{"compound": "cubic NiScLiGe", "space_group": "F-43m", "method": "WC", "mean atomic volume [A^3/atom]": 13.5}
{"compound": "orthorhombic RuHf₂N₃", "space_group": "Immm", "system": "using the Hf₂NbN₃ cell parameters", "method": "DFT (r2SCAN)", "D(E) averaged from about 0.2 eV below to about 0.2 eV above EF [states/eV per atom]": 0.236}
{"compound": "4H-tin disulfide", "method": "HSE06+D3(BJ)", "theoretical VBM–CBM gap [eV]": 2.17, "lab value": "band gap = 2.22 eV (4-layer polytype, optical absorption)"}
{"compound": "CeHCl2", "space_group": "P63/mmc", "method": "DFT (LDA)", "mean atomic volume [A^3/atom]": 20.3}
{"compound": "orthorhombic Zn₃Cd₂S₂Se₃", "space_group": "Imm2", "method": "DFT (r2SCAN)", "lowest ω_opt(Γ) (< 0 if imaginary) [cm^-1]": 34.50, "mean electronic dielectric constant ε∞": 6.130, "polarization-averaged long-wavelength refractive index": 2.476}
{"compound": "SrSnSe2", "space_group": "R-3m", "method": "BEEF-vdW", "effective mass of electrons [m₀]": 0.23}
{"compound": "monoclinic Zr₂P₂O", "space_group": "C2/m", "system": "(100)-plane biaxial strain: -3%", "method": "DFT (r2SCAN)", "D(E) averaged from about 0.2 eV below to about 0.2 eV above EF [states/eV per atom]": 0.148, "strain energy per atom [meV per atom]": 25.61, "avg. in-plane stress (+ = tension) [GPa]": -7.642}
{"compound": "trigonal Zr₄S₃Se₂Te₃", "space_group": "P3m1", "system": "using the Mo₄S₃Se₂Te₃ cell parameters", "method": "SCAN", "theoretical VBM–CBM gap [eV]": 0.00}
{"compound": "tetragonal Si₇C", "space_group": "P-4m2", "system": "(110)-plane biaxial strain: -2.4%", "method": "LDA (VWN)", "D(E) averaged from about 0.2 eV below to about 0.2 eV above EF [states/eV per atom]": 0.054}
{"compound": "anti-CdI2-type dititanium oxide", "space_group": "P-3m1", "system": "-2% axial strain in the [1-100] direction", "method": "DFT (r2SCAN)", "lowest ω_opt(Γ) (< 0 if imaginary) [cm^-1]": 172.2}
{"compound": "tetragonal SnPd₂SrP", "space_group": "I4mm", "method": "r2SCAN+SOC", "formation energy [eV per atom]": -0.80}
{"compound": "orthorhombic CoNi₂Ru₂", "space_group": "Immm", "method": "DFT (PBEsol)", "B0 [GPa]": 278}
{"compound": "Al2In2P2AsSb", "space_group": "P1", "method": "hybrid DFT (HSE06)", "theoretical density [g/cm^3]": 4.405, "mean nearest-neighbor separation [Å]": 2.470, "unit-cell parameter a [Å]": 5.905, "unit cell dimension b [Å]": 5.909, "c-axis lattice parameter [Å]": 7.158, "average nearest-neighbor distance around In (CN = 4) [Å]": 2.643}
{"compound": "hexagonal TiSTe", "space_group": "P-6m2", "method": "r2SCAN+rVV10", "net spin moment [μB/atom]": 0.02}
{"compound": "tetragonal NiVNaAs₂", "space_group": "I-4m2", "method": "DFT (PBEsol)", "B0 [GPa]": 44}
{"compound": "trigonal Ba₃P₂O₂Se₆", "space_group": "P-3m1", "system": "(0001)-plane biaxial strain: -1.5%", "method": "DFT (PBEsol)", "lowest ω_opt(Γ) (< 0 if imaginary) [cm^-1]": -31.61}
{"compound": "monoclinic CGeSi₄", "space_group": "Cm", "method": "DFT (r2SCAN)", "formation energy [eV per atom]": 0.19}
{"compound": "monoclinic Cu₂Pt₂AsPS₄", "space_group": "Cm", "method": "DFT (PBEsol)", "D(E) averaged from about 0.4 eV below to about 0.4 eV above EF [states/eV per atom]": 0.171, "maximum zone-centre phonon frequency ω_max of the modelled cell [cm^-1]": 433.1, "energy of mixing ΔE_mix (reference states: PtCuPS₂ and PtCuAsS₂, both in space group Cmc21) [meV per atom]": 4.225}
{"compound": "B1 zinc oxide", "method": "r2SCAN+D3(BJ)", "unit-cell parameter a [Å]": 4.251, "theoretical density [g/cm^3]": 7.034, "mean nearest-neighbor separation [Å]": 2.126, "average nearest-neighbor distance around Zn (CN = 6) [Å]": 2.126, "lab value": "a = 4.28 Å (powder, energy-dispersive synchrotron X-ray diffraction), density = 6.91 g/cm³ (rock salt)"}
{"compound": "FrYSe2", "space_group": "R-3m", "method": "mBEEF", "theoretical VBM–CBM gap [eV]": 2.59}
{"compound": "monoclinic Pb₂SnCa₃Te₆", "space_group": "C2/m", "method": "r2SCAN-L", "hole eff. mass (directional harmonic avg.) [m₀]": 0.138, "energy of mixing ΔE_mix (reference states: CaSnTe₂ and CaPbTe₂, both in space group P4/mmm) [meV per atom]": 0.569}
{"compound": "FeSi-type ruthenium monosilicide", "system": "+3% axial strain in the [001] direction", "method": "DFT (r2SCAN)", "mean atomic volume [A^3/atom]": 13.1}
{"compound": "MgAuAgIn", "space_group": "F-43m", "method": "hybrid DFT (HSE06)", "remark": "without LO-TO splitting", "ω_max(Γ) [cm^-1]": 201}
{"compound": "monoclinic CH₅NO₂", "space_group": "Pc", "system": "P = 3 GPa", "method": "rVV10", "mean atomic volume [A^3/atom]": 7.6}
{"compound": "tetragonal CuMoHf", "space_group": "P4/nmm", "method": "HSE12", "D(E) averaged from about 0.2 eV below to about 0.2 eV above EF [states/eV per atom]": 0.323}
{"compound": "Co3CuAl2", "space_group": "P4mm", "system": "+1.5% biaxial strain in the (001) plane", "method": "PBEsol+DMFT", "largest persistent d-electron local moment in the paramagnet [μ_B]": 0.644, "instantaneous d-shell moment (maximum over sites) [μ_B]": 1.503, "quasiparticle mass renormalization": 2.077}
{"compound": "rhombohedral WSnS₄", "space_group": "R3m", "method": "r2SCANh+SOC", "theoretical VBM–CBM gap [eV]": 0.55}
{"compound": "cubic OsSrNa₂O₆", "space_group": "Fm-3m", "method": "SevenNet-l3i5+D3(BJ) (machine-learned potential)", "lowest ω_opt(Γ) (< 0 if imaginary) [cm^-1]": -148.9}
{"compound": "β-Ga2Se3", "space_group": "Cc", "system": "+4.5% biaxial strain in the (010) plane", "method": "GLLB-SC", "theoretical VBM–CBM gap [eV]": 1.99, "lab value": "unstrained Ga2Se3 (β, Cc): band gap = 1.98 eV (300 K, electrical)"}
{"compound": "In2CuO4", "space_group": "I4/mmm", "method": "DFT (r2SCAN)", "remark": "without LO-TO splitting", "ω_max(Γ) [cm^-1]": 772}
{"compound": "rhombohedral IrCsSe₂", "space_group": "R3m", "method": "RPA@r2SCAN", "formation energy [eV per atom]": -0.73}
{"compound": "cubic MoWTa₂", "space_group": "Fm-3m", "method": "OFR2", "D(E) averaged from about 0.2 eV below to about 0.2 eV above EF [states/eV per atom]": 0.710, "average band velocity magnitude at EF [10⁵ m/s]": 6.812}